Calculated properties

At the PET-MAD-S 1.6 (machine-learned potential) level, AlSiCN (space group P3m1) (4 GPa) shows a κ<sub>l</sub>,avg (300 K) of 299.3 W/(m·K), a lattice contribution to the thermal conductivity normal to the c axis at room temperature of 328.1 W/(m·K), a c-axis lattice thermal conductivity at room temperature of 241.8 W/(m·K) and an average κ<sub>L</sub> at room temperature (isotopically pure) of 308.4 W/(m·K).
At the PET-OMAD-S (machine-learned potential) level, AlB<sub>5</sub>N<sub>6</sub> (space group P3m1) shows a κ<sub>l</sub>,avg (300 K) of 183.4 W/(m·K), a lattice contribution to the thermal conductivity normal to the c axis at room temperature of 240.8 W/(m·K), a c-axis lattice thermal conductivity at room temperature of 68.72 W/(m·K) and an average κ<sub>L</sub> at room temperature (isotopically pure) of 224.3 W/(m·K).
At the PET-MAD-S 1.6 (machine-learned potential) level, hexagonal CdS shows a κ<sub>l</sub>,avg (300 K) of 12.54 W/(m·K), a lattice contribution to the thermal conductivity normal to the c axis at room temperature of 12.42 W/(m·K), a c-axis lattice thermal conductivity at room temperature of 12.77 W/(m·K) and an average κ<sub>L</sub> at room temperature (isotopically pure) of 13.13 W/(m·K). When it is measured, the thermal conductivity is 20 W/(m K) (300 K, approximate), the thermal conductivity is 14 W/(m K) (greenockite, in the basal plane) and the thermal conductivity is 16 W/(m K) (greenockite, along c).
According to r²SCAN, anatase TiO2 (space group I41/amd) has a κ<sub>l</sub>,avg (300 K) of 11.46 W/(m·K), a lattice contribution to the thermal conductivity normal to the c axis at room temperature of 13.68 W/(m·K) and an average κ<sub>L</sub> at room temperature (isotopically pure) of 11.50 W/(m·K). Experimentally, TiO2 (I41/amd) has a thermal conductivity of 13.9 W/(m K) (film, 345 nm, in the basal plane, 295 K, beam-offset time-domain thermoreflectance). Experimentally, TiO2 (anatase, I41/amd) has a thermal conductivity of 5.7 W/(m K) (300 nm polycrystalline sputtered film, through-thickness, electrical conductivity below 3 S/m, pulsed light heating thermoreflectance).
According to PET-OMAD-S+D3(BJ) (machine-learned potential), ordered Ga<sub>0.2</sub>Al<sub>0.8</sub>P (space group I-4) ((001)-plane biaxial strain: +1.6%) has a κ<sub>l</sub>,avg (300 K) of 34.24 W/(m·K), a lattice contribution to the thermal conductivity normal to the c axis at room temperature of 35.20 W/(m·K), a c-axis lattice thermal conductivity at room temperature of 32.33 W/(m·K) and an average κ<sub>L</sub> at room temperature (isotopically pure) of 34.82 W/(m·K).
At the PET-MAD-S 1.6 (machine-learned potential) level, ordered In<sub>0.2</sub>Al<sub>0.8</sub>N (space group Imm2) ((001)-plane biaxial strain: -2%) shows a κ<sub>l</sub>,avg (300 K) of 84.86 W/(m·K) and an average κ<sub>L</sub> at room temperature (isotopically pure) of 85.21 W/(m·K).
At the r²SCAN level, ordered Al<sub>0.75</sub>Ga<sub>0.25</sub>N (space group Pm-3m) shows a κ<sub>l</sub>,avg (300 K) of 36.24 W/(m·K) and an average κ<sub>L</sub> at room temperature (isotopically pure) of 36.58 W/(m·K).
According to r²SCAN, Be<sub>3</sub>Zn<sub>5</sub>S<sub>7</sub>Se (space group P3m1) (remark: doubtful) has a κ<sub>l</sub>,avg (300 K) of 12.45 W/(m·K).
At the PBEsol level, ordered Ga<sub>0.5</sub>Al<sub>0.5</sub>N (space group R-3m) (1.5 GPa) (remark: doubtful) shows a κ<sub>l</sub>,avg (300 K) of 19.34 W/(m·K), a lattice contribution to the thermal conductivity normal to the c axis at room temperature of 19.39 W/(m·K), a c-axis lattice thermal conductivity at room temperature of 19.23 W/(m·K) and an average κ<sub>L</sub> at room temperature (isotopically pure) of 19.48 W/(m·K).
At the PET-OMat-S+D3(BJ) (machine-learned potential) level, TeO3 (space group R-3c) (at 8 GPa) shows a κ<sub>l</sub>,avg (300 K) of 60.95 W/(m·K), a lattice contribution to the thermal conductivity normal to the c axis at room temperature of 52.58 W/(m·K), a c-axis lattice thermal conductivity at room temperature of 77.70 W/(m·K) and an average κ<sub>L</sub> at room temperature (isotopically pure) of 63.42 W/(m·K).
At the PET-OMAD-S (machine-learned potential) level, YScAlN<sub>3</sub> (space group P3m1) (-1.6% axial strain in the [1-100] direction) shows a κ<sub>l</sub>,avg (300 K) of 8.630 W/(m·K), a lattice contribution to the thermal conductivity normal to the c axis at room temperature of 9.303 W/(m·K), a c-axis lattice thermal conductivity at room temperature of 7.286 W/(m·K) and an average κ<sub>L</sub> at room temperature (isotopically pure) of 8.632 W/(m·K).
According to r2SCAN+rVV10, h-BN (space group P6<sub>3</sub>/mmc) (+1.5% axial strain in the [1-100] direction) (remark: doubtful) has a κ<sub>l</sub>,avg (300 K) of 291.6 W/(m·K), a lattice contribution to the thermal conductivity normal to the c axis at room temperature of 433.8 W/(m·K), a c-axis lattice thermal conductivity at room temperature of 7.310 W/(m·K) and an average κ<sub>L</sub> at room temperature (isotopically pure) of 349.6 W/(m·K). As measured, unstrained BN (P63/mmc) has a thermal conductivity of 390 W/(m K) (polycrystal, in the basal plane, 295 K, steady state). As measured, unstrained BN (hexagonal, P63/mmc) has a thermal conductivity of 60 W/(m K) (ceramic) and a thermal conductivity of 3 W/(m K) (along c, approximate value).